hexagonal Hf3In2Ga3 in P-6m2, #187 was studied in DFT-PBE, where its computed electronic band gap equals 0.00 eV. Within DFT-PBEsol, BaSrHf2O6 in Cmmm is found to have a bulk modulus B of 166 GPa. C54 TiSi2 in Fddd (-2.4% biaxial strain in the (010) plane, other dimensions held) was studied in PET-MAD-S 1.6 (machine-learned potential), where its strain energy Es equals 22.59 meV per atom and its average in-plane stress (tensile positive) equals -11.76 GPa. Within DFT-PBEsol, rhombohedral ordered Mg0.25Zn0.75O in R3m, #160 (uniaxial strain ε = -1% along [1-100]) is found to have an atomic volume of 11.8 Å³/atom. Within DFT-r2SCAN, trigonal ordered In0.5Ga0.5N in P3m1, #156 (biaxially strained by +1.5% in the (0001) plane) is found to have a lowest Γ-point phonon frequency excluding acoustic modes (imaginary reported as negative) of 115.6 cm-1. Within MACE-MPA-0 (machine-learned potential), tetragonal ordered Cd0.5Hg0.5S in P-4m2, #115 (biaxially strained by -2.25% in the (001) plane, cell otherwise fixed) is found to have a lowest Γ-point phonon frequency excluding acoustic modes (imaginary reported as negative) of 25.98 cm-1. tetragonal FePtGa2 in P4/mmm, #123 was studied in SCAN (remark: doubtful), where its near-Fermi-level density of states (DOS, window half-width ≈ 0.2 eV) equals 0.233 states/eV per atom. monoclinic LaMn2NbO6 in Pc, #7 was studied in PBE+U, where its magnetic moment equals 0.00 μB/atom. In the lab, unstrained WO3 (P21/c) shows a volume of 13.22 Å³/atom (diffraction). ReO3-type WO3 (biaxially strained by -1% in the (001) plane) was studied in PET-OMAD-S (machine-learned potential), where its atomic volume equals 13.5 Å³/atom. Within DFT-r2SCAN, an atomically thin sheet of Bi2Te3 (in-plane εxx = εyy = -1%) is found to have an electron affinity of 4.07 eV. In the lab, NiZn (Pm-3m) shows a = 2.914 Å (β, CsCl (B2) type, high-temperature phase, near-equiatomic, not retained by quenching, X-ray diffraction). Within DFT-PBEsol, β-NiZn in Pm-3m, #221 is found to have a mass per unit volume of 9.000 g cm⁻³, an avg. NN distance rNN of 2.459 Å, an a-axis length of 2.839 Å and an average distance from the Ni site to its 8 nearest neighbors of 2.459 Å. Within DFT-PBEsol, Mg3ZnO4 in Pm-3m (+0.75% shear strain between [001] and [110]) is found to have a conduction-band effective mass of 0.27 m₀.